Simulation summary

NbRuIrCo (space group Pmmm, No. 47), biaxially strained by +1.6% in the (001) plane, cell otherwise fixed; MACE-MPA-0 (machine-learned potential); strain energy Es 13.72 meV atom⁻¹; half-trace of the in-plane stress tensor (compression negative) 9.277 GPa
Cd2ZnS3 (space group P6_3mc, No. 186); r2SCAN+D4; formation enthalpy -0.89 eV/atom
Zn3Ga3Sb2AsS3 (space group Cm, No. 8); PET-OMat-S (machine-learned potential); formation enthalpy -0.43 eV/atom
Ga2Se3 (space group I4_1md, No. 109); r2SCAN+SOC; cell volume per atom 28.2 Å³ per atom; vs measured: Ga2Se3 (Cc): volume = 24.56 Å³/atom (diffraction)